Computed values

When the Ge_Sb defect (site 2 of 2) in Rb₃KAg₂Sb₂ (space group Pm) (site fraction 1/8) is calculated with DFT (PBEsol), the substitution energy E_sub is 1.7 eV. When Ti₄CoPd (space group P4/mmm) is calculated with DFT (PBEsol), the formation energy per atom is -0.4 eV atom⁻¹. We ran r2SCAN meta-GGA on the v_V× defect (14-fold site) in V₈W₅ (space group R3̄m) (calculated in a cell of 52 atoms) and found that its electronic DOS in a window of about ±0.4 eV centered on the Fermi energy is 0.817 states/eV per atom. When the Pd_Sb× defect in Pd₃Sb₂S₂ (space group I2₁3) (28-atom supercell, referenced to the pure elements) is calculated with HSE06 hybrid DFT (remark: doubtful: it includes the strain energy of another functional's geometry), the formation energy is 0.4 eV. We ran HSE06 hybrid DFT on the (100) surface of Hf2PtSi2 (space group P4/mbm) (9.5 Å film) and found that its computed band gap is 0.0 eV. We ran r2SCAN meta-GGA on TiVAl2 (space group I4/mmm) and found that its formation energy per atom is -0.4 eV atom⁻¹. When the (10-10) surface of NiGaF6 (space group R-3) (7.1 Å film) is calculated with DFT (PBEsol), the magnetic moment per atom is 0.2 μ_B/atom. We ran DFT (PBEsol) on the Sb_Sn defect in Ti₅Ga₂Sn (space group Fmmm) (site fraction 1/4) and found that its electronic DOS in a window of about ±0.4 eV centered on the Fermi energy is 1.230 states/eV per atom. We ran PET-OMAD-S (machine-learned potential) on the (001) surface of PdCu2 (space group I4/mmm) (17.8 Å film) and found that its surface energy is 1.9 J/m^2. We ran HSE06 hybrid DFT on SiGe3 (space group I-42d) and found that its computed band gap is 1.1 eV. When a neutral Ga vacancy (next to 1 N) in Ga5NAs4 (space group Imm2) (30-atom cell, from the pure elements) is calculated with HSE06 hybrid DFT (remark: doubtful: it includes the strain energy of another functional's geometry), the formation energy is 3.8 eV. When Zn substituting for Al in CuAlSSe (space group I212121) (12.5% Zn) is calculated with r2SCAN meta-GGA, the a-axis lattice constant is 5.413 Å, the b lattice parameter is 5.437 Å, the cell parameter along the c axis is 10.85 Å, the mean dopant-site bond length (CN = 4) is 2.378 Å and the change in average atomic volume is 0.200 %. We ran DFT (PBEsol) on TiCr₆P₄ (space group P6̄m2) and found that its electronic DOS in a window of about ±0.4 eV centered on the Fermi energy is 1.039 states/eV per atom, its Hill-averaged shear modulus G_H is 57.61 GPa, its Young's modulus (Voigt–Reuss–Hill average) is 159.9 GPa, its second-order elastic constant C11 is 319.0 GPa, its second-order elastic constant C12 is 270.3 GPa and its second-order elastic constant C13 is 173.5 GPa. When Bi substituting for Pt (site 4 of 4) in a sheet of Pt4S3Se5 (25% Bi) is calculated with LAK (remark: doubtful), the cell spin magnetic moment is 0.429 Bohr magnetons and the maximum local spin moment is 0.083 Bohr magnetons. When In6As5Sb (space group P-4m2) is calculated with HSE06 hybrid DFT, the computed largest E_g near the Fermi energy is 0.308 eV and the computed gap between the highest occupied and lowest unoccupied levels is 0.308 eV. We ran HSE06 hybrid DFT on a (010)-oriented film of SrNiF₄ (thickness: approx. 7 Å, indexing: ordered cell, substitution: Br for outermost F) and found that its computed band gap is 4.1 eV. When Co₂NiAl₃(101) (space group P4/mmm) (10.7-Å-thick slab) is calculated with MACE-MPA-0 (machine-learned potential), the surface energy is 2.5 J/m^2. When BaSF (space group C2/m) is calculated with DD-RSH-CAM, the computed largest E_g near the Fermi energy is 4.914 eV and the computed gap between the highest occupied and lowest unoccupied levels is 4.914 eV. In experiments on BaSF (C2/m), the band gap is 2.7 eV (optical reflectance). We ran DFT (PBEsol) on In₃Ga₂P₂Sb₃ (space group R3m) and found that its second-order elastic constant C44 is 23.73 GPa, its Poisson's ratio (Voigt–Reuss–Hill average) is 0.294, its Vickers hardness predicted by an empirical model is 3.758 GPa, its aggregate compressional wave velocity V_P is 4.010 km s⁻¹, its aggregate shear-wave velocity V_S is 2.165 km s⁻¹ and its Θ_D (elastic) is 235.6 K. When AsP₅ (space group Cm) is calculated with rev-vdW-DF2, the cell volume per atom is 20 Å3/atom. We ran optPBE-vdW on the Fe_Ni defect (5-fold site) in Sr₂MnNi₃Ge₄ (space group C222) (site fraction 1/9) (remark: doubtful: it includes the strain energy of another functional's geometry) and found that its substitution energy E_sub is 1.0 eV. We ran HSEsol on Ta₂Ni₃(100) (space group P4/nmm) (6.3-Å-thick slab) and found that its computed band gap is 0.0 eV. When the Hg_Al defect in Pt₇Al (space group Fm3̄m) (site fraction 1/4) is calculated with DFT (PBEsol), the electronic DOS in a window of about ±0.4 eV centered on the Fermi energy is 0.983 states/eV per atom. When AcLaTl₂Se₄ (space group P2/m) is calculated with r2SCAN meta-GGA, the formation energy per atom is -1.7 eV atom⁻¹.